DFT results

Task: estimate the GGA-PBE result for CuAuSn in I4/mmm.
Answer: volume 18.7 Å^3/atom

Q: What does GGA-PBEsol give for Ga3As2Sb in P3m1?
A: The volume is 24.9 Å^3/atom.

Q: What does DFT-LDA give for rhombohedral MoS2?
A: The volume is 16.9 Å^3/atom.
Experiment gives it a volume of 17.73 Å³/atom (diffraction).

Q: What does PET-OMAD-S (machine-learned potential) give for Al in I4/mmm?
A: The volume is 16.2 Å^3/atom.
When Al (Fm-3m) is measured, the volume is 16.41 Å³/atom (diffraction).

Q: What does r²SCAN give for As3 B1 Ga1 In4 P3 in Cm?
A: The volume is 23.3 Å^3/atom.

Q: What does r²SCAN give for In1 N2 Sc1 in Pmmn?
A: The volume is 12.1 Å^3/atom.

Task: estimate the MACE-MPA-0 (machine-learned potential) result for In1 N3 Sc1 Y1 in Pmmm.
Answer: volume 13.1 Å^3/atom

Task: estimate the GGA-PBEsol result for Ir1 Pd1 Si2 in Pmn21.
Answer: volume 14.3 Å^3/atom

Q: What does PET-OMat-S (machine-learned potential) give for Ba1 Co1 O2 in P3121?
A: The volume is 17.5 Å^3/atom.
When it is measured, the volume is 16.62 Å³/atom (diffraction).

Task: estimate the MACE-MPA-0+D3(BJ) (machine-learned potential) result for InTe in R3m.
Answer: volume 35.2 Å^3/atom
When InTe (Fm-3m) is measured, the volume is 29.22 Å³/atom (diffraction).

Task: estimate the GGA-PBE result for Ge2 Pb1 Si1 in Cm.
Answer: volume 27.0 Å^3/atom

Q: What does GGA-PBE give for TiVGe2 in Pmm2?
A: The volume is 15.5 Å^3/atom.